First-principles data

tetragonal CuAuLi8 (No. 88) / LDA+SOC / volume: 14.5 Å³ per atom
Ga2Al2B3P7 (R3m) / DFT-r2SCAN / volume: 16.5 Å³ per atom
cubic Kr (No. 225) / PET-OMat-S+D3(BJ) (machine-learned potential) / volume: 51.9 Å³ per atom
tetragonal CuCo2Ni (No. 119) / DFT-PBEsol / volume: 10.6 Å³ per atom
tetragonal Rb (No. 139) / DFT-PBEsol / volume: 86.0 Å³ per atom; vs lab value: Rb (Im-3m): volume = 87.10 Å³/atom (5 K, diffraction)
NbWMo2Se8 (Imm2) / GFN1-xTB (tight binding) (remark: doubtful: it relaxed to a cell whose proportions differ from the given one's by over 8%) / volume: 18.9 Å³ per atom
orthorhombic NbWRuNi5 (No. 25), (001) biaxial strain, ε = -3% / PET-OMat-S (machine-learned potential) / volume: 12.3 Å³ per atom
rhombohedral MgCdSe2 (No. 160) / PET-OMat-S+D3(BJ) (machine-learned potential) / volume: 27.3 Å³ per atom